With PBE, we obtain for Li6SiMoO8 (space group Pm) (+3% biaxial strain in the (001) plane) a cell length a of 5.162 angstrom, a length of lattice vector b of 6.536 angstrom, a c lattice constant of 5.364 angstrom, a calculated density of 2.695 g cm⁻³, an average nearest-neighbor distance of 1.803 angstrom and a minimum distance from Si to its nearest neighbors of 1.663 angstrom.

With PBE+D3(BJ), we obtain for Pt3S2Se4 (space group P-3m1) (+0.75% uniaxial strain along [11-20]) a cell length a of 3.706 angstrom, a c lattice constant of 14.28 angstrom, a calculated density of 9.391 g cm⁻³, an average nearest-neighbor distance of 2.474 angstrom, a minimum distance from Pt to its nearest neighbors of 2.434 angstrom and a first-shell Pt bond distance (max.) of 2.516 angstrom.

With PBE+U, we obtain for Cs2Co2Zn4O7 (space group P42/mnm) a cell length a of 11.16 angstrom and a c lattice constant of 3.511 angstrom.

Calculations on FeSe (space group Cmme) (+1.5% biaxial strain in the (001) plane) with rev-vdW-DF2 yield a cell length a of 5.162 angstrom, a length of lattice vector b of 5.257 angstrom, a c lattice constant of 5.485 angstrom, a calculated density of 6.015 g cm⁻³, an average nearest-neighbor distance of 2.334 angstrom and a minimum distance from Fe to its nearest neighbors of 2.334 angstrom. In the lab, FeSe (Cmme) shows a = 5.309, b = 5.331, c = 5.487 Å (50 K, neutron powder diffraction, on the paper's own axes). In the lab, unstrained FeSe (P4/nmm) shows a density of 6.7 g/cm³ (300 K).

Calculations on CdSnO2 (space group P4mm) (at 2 GPa) with r²SCAN+D3(BJ) yield a cell length a of 3.861 angstrom, a c lattice constant of 4.259 angstrom, a calculated density of 6.883 g cm⁻³ and an average nearest-neighbor distance of 2.175 angstrom.

Calculations on Cd3Zn3STe5 (space group Cm) (-1.5% biaxial strain in the (001) plane) with PBEsol yield a cell length a of 22.30 angstrom, a length of lattice vector b of 4.257 angstrom, a c lattice constant of 7.249 angstrom, a calculated density of 5.809 g cm⁻³, an average nearest-neighbor distance of 2.574 angstrom and a minimum distance from S to its nearest neighbors of 2.423 angstrom.

With PBE, we obtain for B2 NiAl (space group Pm-3m) (-0.75% biaxial strain in the (111) plane) a cell length a of 2.881 angstrom, a calculated density of 5.949 g cm⁻³, an average nearest-neighbor distance of 2.489 angstrom, a minimum distance from Ni to its nearest neighbors of 2.489 angstrom, a first-shell Ni bond distance (max.) of 2.514 angstrom and a strain along the (111) plane normal of 0.373 %. When unstrained NiAl (β, CsCl type, Pm-3m) is measured, a = 2.89 Å (298 K). When unstrained NiAl (B2, Pm-3m) is measured, the density is 5.9 g/cm³ (approximate).

Calculations on demicheleite-(Br) (BiSBr) (space group Pnma) (-2.4% uniaxial strain along [001]) with PBE+D3(BJ) yield a cell length a of 8.216 angstrom, a length of lattice vector b of 4.087 angstrom, a c lattice constant of 9.484 angstrom, a calculated density of 6.695 g cm⁻³, an average nearest-neighbor distance of 2.764 angstrom and a minimum distance from Br to its nearest neighbors of 3.036 angstrom. Measurements on BiSBr (Pnma) find a = 8.155, b = 4.064, c = 9.86 Å (powder X-ray diffraction, on the paper's own axes). Measurements on unstrained BiSBr (Pnma) find a density of 6.83 g/cm³ (298 K, X-ray).

With r2SCAN, we obtain for a two-dimensional structure of HgBr2 a cell length a of 4.149 angstrom, an average nearest-neighbor distance of 2.659 angstrom and a z_max − z_min of the atomic positions of 3.327 angstrom.

Calculations on LaYAl2O6 (space group P4/mmm) (at 5 GPa) with PBEsol yield a cell length a of 3.697 angstrom, a c lattice constant of 7.390 angstrom, a calculated density of 6.209 g cm⁻³, an average nearest-neighbor distance of 1.991 angstrom, a minimum distance from La to its nearest neighbors of 2.615 angstrom and a first-shell La bond distance (max.) of 2.650 angstrom.

With PBEsol, we obtain for In6P3As2Sb (space group P-4m2) (at 2 GPa) a cell length a of 4.231 angstrom, a c lattice constant of 17.91 angstrom, a calculated density of 5.456 g cm⁻³, an average nearest-neighbor distance of 2.566 angstrom, a minimum distance from P to its nearest neighbors of 2.540 angstrom and a first-shell P bond distance (max.) of 2.542 angstrom.

With PBE, we obtain for MnFe2Pt (space group Pmm2) (+2% biaxial strain in the (100) plane) a cell length a of 2.997 angstrom, a length of lattice vector b of 4.243 angstrom, a c lattice constant of 8.507 angstrom, a calculated density of 11.11 g cm⁻³, an average nearest-neighbor distance of 2.567 angstrom and a minimum distance from Fe to its nearest neighbors of 2.512 angstrom.

With PBE+D3(BJ), we obtain for β-BiI (+1.5% uniaxial strain along [100]) a cell length a of 14.78 angstrom, a length of lattice vector b of 4.354 angstrom, a c lattice constant of 10.47 angstrom, a calculated density of 7.038 g cm⁻³, an average nearest-neighbor distance of 3.090 angstrom and a minimum distance from I to its nearest neighbors of 3.114 angstrom. Measurements on BiI (C2/m) find a = 14.213, b = 4.423, c = 19.939 Å (single crystal, 295 K, single-crystal X-ray diffraction, on the paper's own axes).

With PBE, we obtain for orthorhombic perovskite BaTiO3 (-3% biaxial strain in the (001) plane) a cell length a of 3.853 angstrom, a length of lattice vector b of 5.601 angstrom, a c lattice constant of 5.924 angstrom, a calculated density of 6.058 g cm⁻³, an average nearest-neighbor distance of 2.047 angstrom and a minimum distance from Ba to its nearest neighbors of 2.749 angstrom. Experimentally, BaTiO3 (Amm2) has a = 3.986, b = 5.674, c = 5.69 Å (diffraction, on the paper's own axes). Experimentally, unstrained BaTiO3 (P4mm) has a density of 6.017 g/cm³ (theoretical (fully dense) density).

With PBE+U, we obtain for Li2CoOF3 (space group C2/m) a cell length a of 10.33 angstrom, a length of lattice vector b of 5.821 angstrom, a c lattice constant of 5.834 angstrom and a conventional unit cell angle β of 123.6 °.

With PBE, we obtain for PtPdGeSi (space group P2_1/m) a cell length a of 5.743 angstrom, a length of lattice vector b of 3.613 angstrom, a c lattice constant of 6.173 angstrom, a calculated density of 10.43 g cm⁻³, an average nearest-neighbor distance of 2.468 angstrom and a conventional unit cell angle β of 90.34 °.